Simulation summary

formula, space group, case, method, E_f [eV atom⁻¹], experimental value
ZrTiSi (25% Zr), Pnma, random mixed crystal, r²SCAN, -0.8, -
ZrIn2I4Cl2, C2/m, -, r2SCAN+rVV10, -1.1, -
Sn2CdBeAs4, I-42m, -, r2SCAN+rVV10, -0.2, -
Sc(Ru0.25Mn0.75)2, P6_3/mmc, random mixed crystal, r²SCAN, -0.3, -
Cu0.5Ag0.5AlS2, I-42d, random mixed crystal, r²SCAN, -0.9, -
CuAl0.625Ga0.375S2, I-42d, random mixed crystal, r²SCAN, -0.9, -
Nb7P4, C2/m, -, r²SCAN, -1.0, -
TiC2O6, P2_1/c, -, r²SCAN, -2.0, -
Ca(V0.375Al0.625)2O4, Pnma, random mixed crystal, r2SCAN+U, -3.2, -
Ti3TeSe3, C2/m, random mixed crystal, r2SCAN+rVV10, -1.2, -
orthorhombic SiSe2, -, -, r2SCAN+rVV10, -0.5, "formation enthalpy = -180 kJ/mol (298 K, thermochemical tables)"
Ir0.25Pt0.75Ge, Pnma, random mixed crystal, r²SCAN, -0.5, -
Sc2SiSe, Cmcm, -, r²SCAN, -1.4, -
ordered Ba0.5Sr1.5Pd, C2/m, -, r2SCAN+rVV10, -0.4, -
Sn(S0.7405Te0.2595)2, P-3m1, random mixed crystal, r2SCAN+rVV10, -0.4, -
Y5Si2.25Sn0.75, P6_3/mcm, random mixed crystal, r²SCAN, -0.8, -
alpha-V2O5, -, -, r2SCAN+rVV10, -2.5, formation enthalpy = -373 kcal/mol (298 K)
C8H8O2, P2_1/c, -, r2SCAN+rVV10, -0.3, -
Au0.762Pt0.238Al2, Fm-3m, random mixed crystal, r²SCAN, -0.6, -
Sr4Fe3RuO12, P4/mmm, -, r²SCAN, -2.2, -
LaY0.625In0.375O3, Pnma, random mixed crystal, r²SCAN, -3.4, -
Cd0.625Cr0.375Se, P6_3mc, random mixed crystal, r2SCAN+rVV10, -0.6, -
AuSb2S2, P2_1/m, -, r2SCAN+rVV10, -0.1, -
PbZr0.5Hf0.5O3, Pbam, random mixed crystal, r²SCAN, -2.7, -